Simulation summary

Within hybrid DFT (HSE06), Zn2GeS4 (I-42m) is found to have a computed lowest direct bandgap of 3.60 eV, a computed electronic band gap E_g with SOC included of 3.58 eV, a volumetric mass density of 3.63 g/cm^3 and a ΔE vs. competing phases of 17 meV per atom.

CaSO3 (Pnma, orthorhombic) was studied in hybrid DFT (HSE06), where its computed lowest direct bandgap equals 6.22 eV.

WTaAgO6 (Pna2_1, orthorhombic) was studied in hybrid DFT (HSE06), where its computed lowest direct bandgap equals 4.04 eV, its computed electronic band gap E_g with SOC included equals 3.93 eV, its volumetric mass density equals 6.81 g/cm^3 and its ΔE vs. competing phases equals 18 meV per atom.

Y2BaTe4 (Pnma, orthorhombic) was studied in DFT (r2SCAN), where its computed lowest direct bandgap equals 1.17 eV.

Within hybrid DFT (HSE06), K4BeP2 (R-3m) is found to have a computed lowest direct bandgap of 1.86 eV.

Within hybrid DFT (HSE06), BaAu2SiSe4 (I222) is found to have a computed lowest direct bandgap of 1.78 eV.

Ba2CuAs2O8 (C2/m, monoclinic) was studied in hybrid DFT (HSE06), where its computed lowest direct bandgap equals 4.27 eV and its computed electronic band gap E_g with SOC included equals 4.20 eV.

As measured, SnLi4Se4 (orthorhombic, Pnma) has a density of 3.791 g/cm³ (single crystal, calculated from X-ray cell). SnLi4Se4 (Pmn2_1, orthorhombic) (nonmagnetic calculation) was studied in r2SCANh, where its computed lowest direct bandgap equals 2.88 eV and its volumetric mass density equals 3.80 g/cm^3.

Mg2Zr5O12 (P-1) was studied in hybrid DFT (HSE06), where its computed lowest direct bandgap equals 5.73 eV and its computed electronic band gap E_g with SOC included equals 5.71 eV.

Within hybrid DFT (HSE06), Cd3Te2S (Imm2, orthorhombic) is found to have a computed lowest direct bandgap of 1.42 eV.

Within DFT (r2SCAN), AlAuSeS (I2_12_12_1, orthorhombic) is found to have a computed lowest direct bandgap of 1.63 eV.

In the lab, Zr2La2O7 (Fd-3m) shows a density of 6.0941 g/cm³ (pyrochlore, ceramic, theoretical density from XRD cell, X-ray lattice parameter). Zr2La2O7 (Fd-3m, cubic) was studied in HSEsol, where its computed lowest direct bandgap equals 5.57 eV, its computed electronic band gap E_g with SOC included equals 5.54 eV, its volumetric mass density equals 6.19 g/cm^3 and its ΔE vs. competing phases equals -54 meV per atom.

CdRbGeAs2 (P-1, triclinic) was studied in hybrid DFT (HSE06), where its computed lowest direct bandgap equals 1.44 eV.

NbAgRb2Se4 (Fddd, orthorhombic) was studied in DFT (r2SCAN), where its computed lowest direct bandgap equals 2.11 eV.

Within hybrid DFT (HSE06), elpasolite GaKRb2F6 is found to have a computed lowest direct bandgap of 8.46 eV and a computed electronic band gap E_g with SOC included of 8.44 eV.

In the lab, Nb2BaO6 (C2221) shows a band gap of 3.77 eV (powder, diffuse reflectance). Within DFT (r2SCAN), Nb2BaO6 (Pmma, orthorhombic) is found to have a computed lowest direct bandgap of 2.95 eV.